Computed values

olivine lithium ferrophosphate
functional: r²SCAN
site magnetic moment (max.): 3.39 μB
magnetisation μ$_{0M}$: 0.00 T
energy of the lowest non-ferromagnetic order relative to the ferromagnetic state: -20 meV per magnetic atom
experimental value: ordered moment = 3.8 μB (olivine, for Fe, neutron diffraction), saturation moment per atom = 0.6286 μB (orthorhombic olivine, single crystal, in a saturating field, 5 K, pulsed-field magnetization)

europium dihydride (Pnma, no. 62)
functional: r²SCAN
site magnetic moment (max.): 6.60 μB
magnetisation μ$_{0M}$: 2.04 T
energy of the lowest non-ferromagnetic order relative to the ferromagnetic state: 14 meV per magnetic atom

LiEuN (P4$_{2}$/mmc, no. 131)
functional: r²SCAN
site magnetic moment (max.): 6.57 μB
magnetisation μ$_{0M}$: 1.65 T
absolute spin polarisation at the Fermi level: 94 %
energy of the lowest non-ferromagnetic order relative to the ferromagnetic state: 25 meV per magnetic atom